DFT results

[MACE-MPA-0+D3(BJ) (machine-learned potential)] cubic SrLaZnTaO₆ (F-43m) (remark: without LO-TO splitting): highest Γ-point phonon frequency = 854 cm-1
[PBE] FeBr2, sheet, on the lattice of CuBr2: total magnetic moment per atom = 1.33 μB/atom
[r²SCAN] orthorhombic RuCo₂Si₆ (Immm), at 10 GPa: atomic volume = 12.7 Å^3/atom
[PBEsol] trigonal Cr₂MnSb₃ (P-3m1), under biaxial strain of +0.5% in the (0001) plane: lattice parameter along the a axis = 3.984 Å, length of lattice vector c = 16.77 Å, crystal density = 7.552 g/cm3, avg. NN distance rNN = 2.687 Å, minimum first-shell distance around Sb = 2.676 Å, longest center-to-vertex distance in the Sb coordination polyhedron = 2.707 Å
[GFN1-xTB (tight binding)] hexagonal ordered W₀.₅Mo₀.₅SSe (P-6m2): softest optical mode frequency at q = 0 (negative if unstable) = 20.19 cm-1
[LDA] orthorhombic In₆GaPAs₆ (Imm2): atomic volume = 26.4 Å^3/atom
[rev-vdW-DF2] orthorhombic GaBNSb (Pmm2): lattice parameter along the a axis = 2.685 Å, unit-cell parameter b = 3.199 Å, length of lattice vector c = 7.939 Å, crystal density = 5.267 g/cm3, avg. NN distance rNN = 1.922 Å, minimum first-shell distance around Sb = 2.532 Å
[PBEsol] cubic Li₆AsPO₈ (P23): lattice parameter along the a axis = 5.409 Å, crystal density = 2.891 g/cm3, avg. NN distance rNN = 1.780 Å
[PET-MAD-S 1.6 (machine-learned potential)] monoclinic Zr₂TiPdSi₄ (Pm), biaxially strained by -3.6% in the (001) plane, cell otherwise fixed: strain energy = 46.38 meV per atom, ⟨σ∥⟩ (tension positive) = -13.61 GPa
[r²SCAN] tetragonal TiAl (P4/nmm), uniaxial strain ∥ [100]: -1%: density of electronic states g(E) within roughly 0.2 eV on either side of the Fermi level = 0.900 states/eV per atom, average band velocity magnitude at EF = 2.612 10⁵ m/s, strain energy = 1.019 meV per atom, uniaxial stress (tension positive) = -1.677 GPa
[PBEsol] orthorhombic TaWO₄ (Cmmm): atomic volume = 11.4 Å^3/atom
[PBEsol] FePt3 (P4/mmm), at 4.5 GPa: volume change = -1.643 %
[EAM (force field)] monoclinic FePt₂Ni (P2/m): K0 = 208 GPa
[PBE] GaSbSeTe₂, ultrathin sheet (remark: without LO-TO splitting): highest Γ-point phonon frequency = 195 cm-1
[MACE-MPA-0 (machine-learned potential)] Ru2Co2PtAl5 (P4mm): K0 = 193 GPa
[PBEsol] tetragonal NaAgSe (P4/nmm): K0 = 40 GPa
[rev-vdW-DF2] tetragonal ordered Cd₀.₅Zn₀.₅O (P4/mmm), at 6 GPa: atomic volume = 11.7 Å^3/atom
[PBE] 4H-SiC, under biaxial strain of -0.75% in the (0001) plane: atomic volume = 10.4 Å^3/atom; vs expt.: unstrained SiC (24-layer polytype, R3m): volume 10.37 Å³/atom (diffraction)
[PBE+D3(BJ)] orthorhombic Al₃B₃N₄As₂ (Amm2): heat of formation = -0.19 eV atom⁻¹
[PBE] trigonal RbLiSO (P3m1): hole conductivity effective mass (directional harmonic mean) = 2.666 m0
[PBEsol] tetragonal Mg₂ZnTe₃ (I-4m2): heat of formation = -0.67 eV atom⁻¹
[GFN1-xTB (tight binding)] Pt (Fm-3m), -1.2% biaxial strain in the (111) plane: strain energy = -4.909 meV per atom, ⟨σ∥⟩ (tension positive) = 2.464 GPa
[PET-OMat-S (machine-learned potential)] monoclinic In₂Ga₅As₂Sb₅ (Cm): atomic volume = 29.8 Å^3/atom
[HSE06] ZrSSe, sheet, on the lattice of SnSSe: computed direct gap Eg,dir = 1.504 eV
[LDA] monoclinic HfVO₄ (P2₁), spin-restricted (remark: doubtful: it includes the strain energy of another functional's geometry): energy relative to the ferromagnetically initialized configuration = 96.30 meV per V atom
[revPBE] CaFeO2 (P4/mmm) (remark: doubtful: it includes the strain energy of another functional's geometry): heat of formation = -1.87 eV atom⁻¹
[PBE] AgCd (P4/mmm): Debye temperature (elastic) = 155.2 K
[PBEsol] TiPtSTe₃, ultrathin sheet (remark: doubtful): workfunction = 4.41 eV
[PBEsol] tetragonal ordered Cd₀.₂Hg₀.₈S (I-4m2): G_Hill = 16.05 GPa, E_VRH = 44.23 GPa, C11 = 88.43 GPa, C12 = 38.90 GPa, C13 = 54.71 GPa, C33 = 71.03 GPa
[PET-OMat-S (machine-learned potential)] tetragonal Cu₂Hg₂N (P4/mmm): atomic volume = 17.6 Å^3/atom
[PET-OMAD-S (machine-learned potential)] AuIn2 (R3m): atomic volume = 22.6 Å^3/atom; vs expt.: AuIn2 (Fm-3m): volume 22.91 Å³/atom (diffraction)
[mBJ] orthorhombic HfSnGe₂O₈ (Cmm2), biaxially strained by +2.4% in the (010) plane, cell otherwise fixed: computed band-gap energy = 2.93 eV